First-principles data

According to r²SCAN, YLuCu₂Si₂ (P6̄m2) (cell parameters taken from LuScCu₂Si₂) has a theoretical band-gap energy of 0.00 eV.
At the HSE06+D3 level, CClN (Pmmn) (cell parameters taken from CBrN) shows a theoretical band-gap energy of 7.40 eV.
According to PBEsol, W₂Ru (P3̄m1) has a formation enthalpy of 0.22 eV per atom.
According to PET-OMat-S (machine-learned potential), ScAgNiGa (P-3m1) has a formation enthalpy of -0.40 eV per atom.
When C8H8O2S2 (P-1) is measured, the volume is 10.90 Å³/atom (293 K, diffraction). At the rVV10 level, C₈H₈O₂S₂ (P1̄) shows a mean atomic volume of 10.2 Å³ per atom.
At the LDA level, CsCaSbCl₆ (P312) (+0.5% (0001) biaxial strain) (remark: doubtful: it relaxed to a cell whose proportions differ from the given one's by over 8%) shows a theoretical minimum direct energy gap of 3.053 eV.
According to MVS, NaCd₂InS₄ (Fmm2) has an absorption edge at α = 10 μm⁻¹ of 3.861 eV, a reflectivity at 589 nm of 14.27 %, an index of refraction at 589 nm of 2.215, an Im(ñ) at 589 nm of 0.000, an index of refraction at 193 nm of 2.384 and an Im(ñ) at 193 nm of 1.444.
According to GLLB-SC, Cd₂HgZnS₄ (Pm) (-1.5% (001) biaxial strain) has an effective mass of electrons of 0.15 mₑ.
According to HSE06, W₂Ta₃Ni (P4/mmm) has a near-Fermi-level density of states (DOS, window half-width ≈ 0.2 eV) of 0.668 states/eV per atom, a GH of 87.17 GPa, an E_VRH of 233.5 GPa, a VRH Poisson's ratio of 0.340, a longitudinal wave velocity of the polycrystalline aggregate of 4.622 km s⁻¹ and a speed of sound (shear waves, polycrystal) of 2.278 km s⁻¹.
At the PBEsol level, Ruddlesden-Popper Sr2TiO4 (I4/mmm) (+1.5% uniaxial strain along [110]) (remark: doubtful) shows a directionally averaged hole effective mass (harmonic mean) of 1.476 mₑ.
At the r2SCAN+rVV10 level, PdNi₄Cu₄In₃ (P3m1) (under 9 GPa) shows a mean atomic volume of 12.7 Å³ per atom.
At the GW (G0W0@r2SCAN) level, Cu₃AuS₂ (R32) (uniaxially strained by +1.5% along [0001]) shows a theoretical minimum direct energy gap of 1.758 eV.